First-principles data

Calculations on CuPt-ordered Ga0.5Al0.5As (+0.75% uniaxial strain along [0001]) with DFT-PBE yield a hole mass (harmonic mean over directions) of 0.120 m_e, an energy relative to the unstrained cell of 0.498 meV/atom and a uniaxial stress, positive in tension of 0.906 GPa.

With GW (G0W0 from PBE), we obtain for zinc-blende ZnSe (F-43m) a calculated band gap of 2.26 eV. Experiment gives it a band gap of 2.67 eV (cubic, 300 K).

With MACE-MPA-0 (machine-learned potential), we obtain for Al3Ga2InN6 (#156) a volume of 11.8 Å³ per atom.

With DFT-PBEsol, we obtain for InGaAl2O6 (P-3m1) a hole mass (harmonic mean over directions) of 1.440 m_e.

Calculations on GaInNSb (#25) with MACE-MPA-0 (machine-learned potential) (remark: doubtful: it relaxed to a cell whose proportions differ from the given one's by over 8%) yield a bulk modulus of 57 GPa.

Calculations on GeSc4Te7 (#164) with rev-vdW-DF2 yield a density of 5.435 g/cm³, a mean distance to the nearest neighbour of 2.888 Å, a lattice constant a of 4.128 Å, a lattice constant c of 23.72 Å and a mean distance from the Sc site to its 6 nearest neighbours of 2.942 Å.

With DFT-PBEsol, we obtain for Ca2HfSnO6 (Fm-3m) (on the lattice of Sr2HfSnO6) (remark: doubtful) a hole mass (harmonic mean over directions) of 1.201 m_e.

With SevenNet-0+D3(BJ) (machine-learned potential), we obtain for Bi3SbS3Te3 (#160) a volume of 28.4 Å³ per atom.

Calculations on NiFe5 (#12) (+2.4% uniaxial strain along [010]) with DFT-PBE yield a net moment of 2.27 μB per atom.

Calculations on AuMn (#221) with vdW-DF yield a volume of 17.5 Å³ per atom.

With DFT-PBE, we obtain for YAuO2 (P63/mmc) a lowest optical phonon at the zone centre (negative if imaginary) of 29.27 cm⁻¹, a mean electronic relative permittivity of 5.425, a long-wavelength refractive index (mean over directions) of 2.329 and a birefringence (extraordinary less ordinary index) of -0.086.

With GFN1-xTB (tight binding), we obtain for carborundum (#160) a volume of 12.1 Å³ per atom. As measured, SiC (P3m1) has a volume of 10.35 Å³/atom (diffraction).

With EAM (force field), we obtain for Ni9Pt2Pd (#123) a bulk modulus of 197 GPa.

Calculations on AlIn6Sb5As2 (#160) with PET-OMat-S (machine-learned potential) (remark: without LO-TO splitting) yield a top optical phonon of 333 cm⁻¹.

With PET-OMat-S+D3(BJ) (machine-learned potential), we obtain for cubic perovskite CaHfO3 (Pm-3m) (at 6 GPa) a volume of 13.1 Å³ per atom.

Calculations on Mo2WTaSe8 (#187) (-2.4% biaxial strain in the (0001) plane) with PBE+D3(BJ) yield a lattice constant a of 3.238 Å, a lattice constant c of 25.62 Å, a density of 8.485 g/cm³, a mean distance to the nearest neighbour of 2.532 Å, a shortest distance from Mo to its first shell of neighbours of 2.520 Å and a longest distance from Mo to its first shell of neighbours of 2.520 Å.

Calculations on Ag3Ni (#221) with DFT (LDA) yield a calculated band gap of 0.00 eV.

With MACE-MPA-0 (machine-learned potential), we obtain for NiNa5SO2 (#123) (-2% biaxial strain in the (100) plane) an energy relative to the unstrained cell of 4.187 meV/atom and a mean in-plane stress, positive in tension of -1.779 GPa.

Calculations on silver sulfobromide (#146) with DFT-PBEsol yield a shear modulus (Hill average) of 13.46 GPa, a Young's modulus (Hill average) of 37.49 GPa, an elastic constant C11 of 85.91 GPa, an elastic constant C12 of 57.86 GPa and an elastic constant C13 of 43.76 GPa.

Calculations on Zn2SeTe (P3m1) (+0.75% biaxial strain in the (11-20) plane) with revPBE (remark: doubtful: it includes the strain energy of another functional's geometry) yield an energy relative to the unstrained cell of -1.434 meV/atom.

With DFT-PBE, we obtain for Au4PbSnP4 (Amm2) (at 4 GPa) a calculated band gap of 0.00 eV.

Calculations on FeTaS4 (Cmmm) with DFT (LDA) (remark: doubtful: it includes the strain energy of another functional's geometry) yield an energy of formation of -0.78 eV per atom.

With PET-MAD-S 1.6 (machine-learned potential), we obtain for LuYO3 (#156) a volume of 13.1 Å³ per atom.

With PET-MAD-S 1.6 (machine-learned potential), we obtain for InB2P3 (#146) an energy of formation of -0.02 eV per atom.